Calculated properties

tetragonal TiYAl2O6 (No. 123); optB88-vdW; net magnetic moment μ 0.1 μB/atom
hexagonal Mn3Co3AsP2 (No. 189), +2.25% [1-100]/[11-20] shear strain; PW91; net magnetic moment μ 1.0 μB/atom
rhombohedral lanthanum iron oxide (LaFeO3) (No. 167), ↑↓↑↓ spin stacking of (0001) planes; DFT-PBEsol; net magnetic moment μ 0.0 μB/atom [experimental value: LaFeO3 (orthorhombic perovskite, Pnma): saturation moment per atom = 0.0088 μB (single crystal, in a saturating field, weak ferromagnetic moment of canted antiferromagnet)]
FeRh2Ni (P-6m2), on the lattice of FeCo2Ni; DFT-PBE; net magnetic moment μ 0.4 μB/atom
cubic MnRh (No. 221), -2% (001) biaxial strain; DFT-PBE; net magnetic moment μ 2.0 μB/atom
tetragonal Ba2IrMnO6 (No. 139); PBE+U; net magnetic moment μ 0.0 μB/atom
tetragonal Fe5Co3Pt2 (No. 123); DFT-PBEsol; net magnetic moment μ 2.0 μB/atom
cubic FeRhNi2 (No. 225), using the FeCoNi2 cell parameters; DFT (LDA); net magnetic moment μ 0.7 μB/atom
tetragonal CaMnSi (No. 129); DFT-PBEsol; net magnetic moment μ 0.6 μB/atom
rhombohedral CoPt2NiSi2 (No. 166); DFT-r2SCAN; net magnetic moment μ 0.3 μB/atom
cubic Laves phase NbCo2, +3% (001) biaxial strain; DFT-PBE (remark: doubtful); net magnetic moment μ 0.2 μB/atom
hexagonal CaMnS3 (No. 186); DFT (LDA); net magnetic moment μ 0.6 μB/atom
trigonal CrRu4NbN6 (No. 164); HSEsol; net magnetic moment μ 0.1 μB/atom
orthorhombic Sc5Cr2C7 (No. 65); DFT-PBE; net magnetic moment μ 0.0 μB/atom
orthorhombic MnTaC2 (No. 38), using the MnVC2 cell parameters; DFT-PBEsol; net magnetic moment μ 0.1 μB/atom
cubic NbCo (No. 221); DFT (LDA); net magnetic moment μ 0.0 μB/atom
MnFe4B2P (I4/mcm), -4.5% biaxial strain in the (100) plane, other dimensions held; DFT-PBEsol (remark: doubtful); net magnetic moment μ 0.7 μB/atom [experimental value: unstrained MnFe4B2P (alloy, tetragonal Cr5B3 type, I4/mcm): saturation moment per atom = 0.9387 μB (5 K, SQUID magnetometry)]
hexagonal MnWP2 (No. 187), P = 3 GPa; DFT-PBEsol; net magnetic moment μ 0.0 μB/atom
orthorhombic CuFeSeTe (No. 25); LDA (VWN); net magnetic moment μ 0.0 μB/atom
hexagonal ordered VS1.5Se0.5 (No. 187); DFT (LDA); net magnetic moment μ 0.2 μB/atom
cubic Fe3AlSi (No. 221); DFT (LDA); net magnetic moment μ 0.8 μB/atom
orthorhombic Mn2FeV2O8 (No. 64); PBE+U; net magnetic moment μ 0.0 μB/atom
orthorhombic Rb3VSi2O7 (No. 63); DFT-r2SCAN; net magnetic moment μ 0.2 μB/atom
trigonal CdFe2SiO6 (No. 164); DFT-PBEsol; net magnetic moment μ 0.7 μB/atom
Pt2RuNiSi4 (Pm); DFT-PBE; net magnetic moment μ 0.0 μB/atom
orthorhombic VTa2NbS8 (No. 47), -2% (001) biaxial strain; RPBE; net magnetic moment μ 0.1 μB/atom
H2NiO2 (P-3m1), -0.75% biaxial strain in the (0001) plane; r2SCAN+rVV10; net magnetic moment μ 0.4 μB/atom
MnNi (P4/mmm), on the lattice of MnPd; DFT (LDA); net magnetic moment μ 0.0 μB/atom
orthorhombic GdLaRh2Hg4 (No. 63); PBE+U; net magnetic moment μ 0.9 μB/atom
manganous iodide (MnI2), atomically thin sheet, εxx = +2%, other strain components zero, x ∥ shortest lattice vector; DFT-PBEsol; net magnetic moment μ 0.0 μB/atom
orthorhombic PtCr2O4 (No. 74); DFT-r2SCAN; net magnetic moment μ 0.9 μB/atom
HfVCSi (R3m); revTPSS; net magnetic moment μ 0.1 μB/atom